r²SCAN gives ZnAl2 (I4/mmm) a distance between the nearest zinc and aluminum atoms of 2.77 Å. r²SCAN gives cubic Cd$_{11}$Ce (Pm$\bar{3}$m, cubic) (remark: One compound that might be among its lowest competing phases, Ce2Cd17 (from the Materials Project, space group P6_3/mmc, with 38 atoms in its primitive cell), went uncalculated, so the energy above the hull may be too low) an E above hull of 0.0 meV/atom.